| Compound | Space group | System | experiment | Method | Result |
|---|---|---|---|---|---|
| ZrFe4P2 | P42/mnm, no. 136 | - | - | r2SCAN+rVV10 | atomic volume 12.7 Å^3/atom |
| Fe3VO6 | R-3 | - | - | r2SCAN+U | ΔHf -1.91 eV per atom |
| CeCl2F | C2/c, no. 15 | - | - | DFT-r2SCAN | compression modulus 51 GPa |
| CrF2 | Pbcn | - | CrF2 (monoclinic, P21/c): density 3.79 g/cm³ | r2SCAN+U+rVV10 | density 4.00 g/cm^3; E_hull (compound itself excluded from the hull) 27 meV/atom |
| Zr10Sb7 | P-31m, no. 162 | no spin | - | DFT-r2SCAN | calculated energy gap 0.00 eV |
| Li5Mg3MoO8F | R3, no. 146 | - | - | DFT-r2SCAN | atomic volume 9.1 Å^3/atom |
| YRu2(111) surface | Fd-3m, no. 227 | another cut | - | DFT-r2SCAN | specific surface energy 1.98 J m⁻² |
| Tl3SbS4 | I-43m, no. 217 | - | Tl3SbS4 (P1): density 6.45 g/cm³ (X-ray density, X-ray diffraction) | DFT-r2SCAN | density 6.10 g/cm^3; E_hull (compound itself excluded from the hull) 24 meV/atom; cohesive energy Ec 2.95 eV per atom |
| NaCrS | P4/nmm, no. 129 | - | - | DFT-r2SCAN | site magnetic moment (max.) 3.55 μ_B; net magnetization 0.00 T; magnitude of the spin polarization at the Fermi level 0.0 %; E(lowest non-FM order) − E(FM) -677.7 meV per magnetic atom |
| LaLuWO6 | P21 | - | - | DFT-HSE06 | calculated energy gap 4.24 eV |
| pilsenite (Bi4Te3) | - | - | volume 34.22 Å³/atom (diffraction) | r2SCAN+D4 | atomic volume 36.0 Å^3/atom |
| LiCaMnH8 | I-4, no. 82 | - | - | DFT-HSE06 | calculated lowest direct bandgap 4.00 eV |
| KRu2Sb2 | I4/mmm, no. 139 | - | - | r2SCAN+rVV10 | calculated energy gap 0.00 eV |
| AgCuSc2S4 | P3m1, no. 156 | - | - | HSE06, on the structure from HSEsol | electronic contribution to the relative permittivity at the HSE06 level 7.09 |
| greenockite (CdS) | - | - | - | DD-RSH-CAM with spin-orbit coupling | calculated DD-RSH-CAM minimum direct gap minus fundamental gap 0.00 eV |
| Mn4SbAs | P4mm, no. 99 | - | - | DFT-r2SCAN | total magnetic moment per atom 0.00 Bohr magnetons per atom |